Calculated properties

crystal  symmetry  system  lab value  functional  remark  result
Cr<sub>2</sub>Ta  Fd-3m, #227  -  -  r²SCAN+rVV10  -  magnetic moment 0.00 μB/atom
PtGeSe  Pca2<sub>1</sub>, #29  -  -  r²SCAN  -  bulk modulus 134 GPa
BeZn<sub>3</sub>S<sub>4</sub>  R3m, #160  -  -  Boltzmann equation in r²SCAN  -  ratio of the best direction's lattice thermal conductivity to the worst's at 300 K by the Boltzmann equation in r2SCAN 1.14; lattice thermal conductivity in its worst direction at 300 K by the Boltzmann equation in r2SCAN 16.86 W/(m K); mean width of the phonons, as a share of their frequency, in r2SCAN at 300 K 1.2 %; mean lattice thermal conductivity at 300 K by the Boltzmann equation in r2SCAN 18.48 W/(m K)
ordered Hg<sub>0.5</sub>Cd<sub>0.25</sub>Zn<sub>0.25</sub>S  I-4, #82  temperature: 300  -  Boltzmann equation in r²SCAN+rVV10  -  mean lattice thermal conductivity at 300 K by the Boltzmann equation in r2SCAN 0.65 W/(m K); lattice thermal conductivity in its worst direction at 300 K by the Boltzmann equation in r2SCAN 0.64 W/(m K); ratio of the best direction's lattice thermal conductivity to the worst's at 300 K by the Boltzmann equation in r2SCAN 1.05; mean width of the phonons, as a share of their frequency, at 300 K by the Boltzmann equation in r2SCAN 4.23 %; share of the lattice thermal conductivity that is tunnelling between modes at 300 K by the Boltzmann equation in r2SCAN 18.69 %
Ca<sub>2</sub>P<sub>2</sub>Se<sub>6</sub>  P2<sub>1</sub>/c, #14  -  volume 24.90 Å³/atom (diffraction)  r²SCAN  -  volume 25.3 Å³/atom
BaSm2CoO5  Imm2  temperature: 300  -  r²SCAN+U  -  share of the heat-carrying phonons' scattering that is by four-phonon collisions at 300 K by the Boltzmann equation in r2SCAN+U 17.3 %; free path beyond which half of the heat is carried at 300 K by the Boltzmann equation in r2SCAN+U 3.8 nm; rise in the lattice thermal conductivity in r2SCAN+U at 300 K with one isotope of each element 0.32 %
ScYSrTe<sub>4</sub>  P2/m, #10  -  -  r²SCAN  -  magnetic moment 0.00 μB/atom
Be<sub>3</sub>Co<sub>2</sub>  Cmcm, #63  (131) surface plane  -  r²SCAN  -  surface energy 2.58 J/m2
Li<sub>2</sub>Na<sub>2</sub>B<sub>2</sub>O<sub>5</sub>  Cmcm, #63  -  -  HISS  -  computed band gap by HISS 7.24 eV; computed excess of the least direct gap over the band gap by HISS 0.00 eV
AlCuGeTe<sub>4</sub>  I-4, #82  temperature: 300, mass of: Cu, mass: 200.6  -  Boltzmann equation in r²SCAN, with Cu's mass set to 200.6  -  mean lattice thermal conductivity at 300 K by the Boltzmann equation in r2SCAN, with one element's mass changed 3.19 W/(m K); lattice thermal conductivity in its best direction at 300 K by the Boltzmann equation in r2SCAN, with one element's mass changed 3.27 W/(m K); lattice thermal conductivity in its worst direction at 300 K by the Boltzmann equation in r2SCAN, with one element's mass changed 3.04 W/(m K); ratio of the best direction's lattice thermal conductivity to the worst's at 300 K by the Boltzmann equation in r2SCAN, with one element's mass changed 1.08; mean lattice thermal conductivity with one isotope of each element at 300 K by the Boltzmann equation in r2SCAN, with one element's mass changed 3.24 W/(m K); mean width of the phonons, as a share of their frequency, at 300 K by the Boltzmann equation in r2SCAN, with one element's mass changed 1.31 %
ZrHfN  Cmmm, #65  -  -  r²SCAN  -  volume 15.8 Å³/atom
ordered Mg<sub>0.5</sub>Hg<sub>0.5</sub>SiAs<sub>2</sub>  I-4, #82  -  -  r²SCAN  -  density 5.09 g/cm³; energy above competing phases 17 meV/atom; cohesive energy 3.11 eV/atom
Ga<sub>2</sub>Ca<sub>2</sub>O<sub>5</sub>  Pbca, #61  -  -  HSE06  -  computed band gap 4.94 eV
PtPdSi<sub>2</sub>  P2<sub>1</sub>/m, #11  -  -  phonons alone in r²SCAN, at 300 K  -  mean free path of electrons at 300 K in r2SCAN 9.0 nm
Zr<sub>3</sub>Ba<sub>2</sub>S<sub>8</sub>  C2/m, #12  -  -  r²SCAN  -  shear modulus 16 GPa; Young's modulus 44 GPa
ZnNi9O10  P-1  -  -  r²SCAN+U  without LO-TO splitting  highest zone-center phonon 547 cm-1
ordered Mg<sub>0.25</sub>Hg<sub>0.75</sub>Se  P-43m, #215  -  -  r²SCAN  -  volume 28.7 Å³/atom
Sm2Sn2O7  Fd-3m  -  -  r²SCAN  -  density 7.39 g/cm³; energy above competing phases -111 meV/atom
lanthanum oxybromide  P4/nmm, #129  -  -  r²SCAN  -  formation energy -3.29 eV/atom
SbTeSe<sub>4</sub>  P2/m, #10  -  -  vdW-DF-cx  -  volume 26.2 Å³/atom
CsTe2O6  R-3m  -  -  HSE06  -  formation energy -1.13 eV/atom
Hg<sub>3</sub>Tl<sub>2</sub>Te<sub>4</sub>  C2/c, #15  -  -  r²SCAN+rVV10  -  shear modulus 13 GPa; Young's modulus 32 GPa
Zn<sub>4</sub>Ni<sub>3</sub>Li<sub>2</sub>  P-3m1, #164  (10-11) surface plane, ISPIN = 1  -  r²SCAN  -  work function 3.29 eV
Ruddlesden–Popper Nb<sub>2</sub>SrLi<sub>2</sub>O<sub>7</sub>  Cmcm, #63  -  -  r²SCAN  -  computed least direct gap 2.24 eV